First-principles data

compound & space group & system & method & remark & result & experiment \\
\hline
trigonal NiCuAl & P3m1 & neutral interstitial nitrogen, supercell of 27 atoms & vdW-DF-C09 & - & DOS within ~0.4 eV of E$_F$ 0.567 states/eV per atom & - \\
triclinic PdPtTe$_4$O$_{10}$ & P$\bar{1}$ & - & rVV10 & - & V/N 15.3 Å³/atom & - \\
strontium chloride (SrCl$_2$) & - & slab model of the (010) surface, ≈13 Å thick, Cl → I substitution at the outermost Cl sites & LAK & - & EA 2.73 eV & - \\
trigonal TiSnS$_2$Se$_2$ & P3m1 & neutral interstitial copper, supercell of 24 atoms & r²SCAN+D3(BJ) & doubtful: the moment doesn't fit the electron count, so bands are partly filled on this k-mesh & total spin moment m$_s$ of the cell 0.772 Bohr magnetons; maximum spin magnetic moment on a single atom 0.276 Bohr magnetons & - \\
Sn2S3Te & P3m1 & neutral S vacancy (site 2 of 3), 24-atom cell, from the pure elements & PET-OMAD-S (machine-learned potential) & doubtful: it includes the strain energy of another functional's geometry & formation energy E$_f$ 1.13 eV & - \\
monoclinic SiGe & C2/m & - & PBEsol & - & theoretical minimum direct energy gap 0.720 eV & - \\
rutile WO2 & P42/mnm & (001) surface, 6.8 Å film & LDA+SOC & doubtful: it includes the strain energy of another functional's geometry & surface formation energy 2.08 J/m^2 & - \\
cubic barium chloride & Fm$\bar{3}$m & neutral interstitial copper, supercell of 24 atoms & PBE & - & theoretical largest gap near E$_F$ 1.679 eV; theoretical energy gap between occupied and unoccupied states 0.533 eV & - \\
orthorhombic ReCoP(001) slab & Pnma & slab thickness = 10.1 Å & PBE & - & electron work function 4.52 eV & - \\
tetragonal ditantalum silicide (Ta$_2$Si) & I4/mcm & (101) face, slab thickness = 3.9 Å & PBE & - & electron work function 4.13 eV & - \\
trigonal bismuth bromide (BiBr$_3$) & P$\bar{3}$1m & free-standing 2D crystal, 2-layer slab & PBE+D3 & - & conduction-band effective mass 0.48 m0 & - \\
trigonal Mo$_4$S$_2$Se$_5$Te & P3m1 & - & PET-OMat-S+D3(BJ) (machine-learned potential) & - & bulk modulus B$_0$ 59 GPa & - \\
cubic Sc$_2$ZnS$_4$ & Fd$\bar{3}$m & - & RPBE & - & theoretical E$_{gap}$ 0.62 eV & band gap = 2.07 eV (powder, diffuse reflectance) \\
Mg3Cd & Pm-3m & (111) surface, 10.2 Å film & PBEsol & - & DOS within ~0.2 eV of E$_F$ 0.480 states/eV per atom & - \\
monoclinic WMoTe$_4$ & Cm & - & BLYP & doubtful: it includes the strain energy of another functional's geometry & ΔH$_f$ 0.02 eV atom⁻¹ & - \\
hcp cadmium & - & substitutional gold, on 1 of 36 sublattice sites & r2SCAN & doubtful: it includes the strain energy of another functional's geometry & ΔE$_{sub}$ -0.39 eV & - \\